Calculated properties

distorted inverse spinel lithium copper vanadate | DFT-HSE06 (remark: of the electrons alone, at long wavelengths) | refractive index n: 2.03 | double refraction: 0.217
wolframite-type zinc tungstate | PBE0 | static k value: 18.1 [experimental value: static permittivity = 16.6]
AgAuTe4 [P2/c, monoclinic] | vdW-DF2 | bulk modulus K: 24 GPa [experimental value: bulk modulus = 41.1 GPa (low-pressure monoclinic P2/c, single crystal, 300 K, high-pressure XRD)]
pyrite-type osmium disulfide | DFT-PBE | lattice parameter a: 5.664 Å [experimental value: a = 5.64 Å (C2 pyrite)]